First-principles data

crystal	symmetry	case	theory	average volume per atom [A^3/atom]	experiment
RhPd2In3	P4/mmm	-	HSEsol+SOC	17	-
Al3SbS4Se2	Cm	-	DFT-LDA	24	-
Ga2TeS	C2/m	-	SCAN+rVV10	27	-
TiTa3	C2/m	-	EAM (force field)	18	-
Ca2ZnNiRu	Cm	-	DFT (PBEsol)	19	-
Ca4Au4BiSb3	P-43m	-	r²SCAN+SOC	26	-
MgRhAgGa	F-43m	-	DFT-LDA	15	-
PtSnTe3S	P3m1	-	HSE06+D3(BJ)	24	-
PtGe2	Pnnm	-	HISS	17	volume = 17.39 Å³/atom (diffraction)
Rb2TlRhF6	Fm-3m	-	MS1	19	-
pyrite-type PbO2	Pa-3	-	MACE-MPA-0 (machine-learned potential)	14	PbO2 (P42/mnm): volume = 13.88 Å³/atom (diffraction)
Sr2Zn	I4/mmm	-	rMS-RPBEl	39	-
In2BNSb2	Cm	-	SCAN+rVV10	22	-
AuIn2	I4/mcm	-	DFT (PBEsol)	22	AuIn2 (Fm-3m): volume = 22.91 Å³/atom (diffraction)
Lu2Sc2S4Br3Cl	Fmm2	-	r²SCAN+D3(BJ)	26	-
Ca2Zn3CdGa2Al2	C2	-	DFT (PBEsol)	19	-
MgZn2Se2Te	Imm2	-	r²SCAN+rVV10	26	-
HfSi	Cmcm	-	DFT-LDA	16	HfSi (Pnma): volume = 16.97 Å³/atom (diffraction)
CaSiF6	Fm-3m	-	r²SCAN+rVV10+SOC	15	-
BaCu2GeS3Se	P1	+2% biaxial strain in the (100) plane	DFT (PBEsol)	23	-
γ-Ge3N4	Fd-3m	-1% uniaxial strain along [001]	HSE06 hybrid DFT	10	-
LaYCu2Si2	P-3m1	-	HSE06 hybrid DFT	20	-
Ti3MoIr2	Cmmm	-1% biaxial strain in the (001) plane	HISS	14	-
ordered Mg0.5Zn0.5Te	R3m	+0.75% biaxial strain in the (0001) plane	r2SCAN meta-GGA	31	-
Ca3Hf2ZrBi6	C2/m	-	r2SCAN meta-GGA	30	-
In3AlPAs3	R3m	-	TM	26	-
In3GaBi4	P-43m	-	DFT (PBEsol)	36	-
LaRuP	P6_3/mmc	-	DFT (PBEsol)	20	-
Ru2PtIn	I4/mmm	-	DFT (PBEsol)	15	-
TaTi2AlB8	P6/mmm	-	DFT (PBEsol)	9	-
Cd2Zn2S3Te	R3m	-	MACE-MPA-0 (machine-learned potential)	25	-
La3In2Ga	P-3m1	-0.75% uniaxial strain along [11-20]	r2SCAN meta-GGA	30	-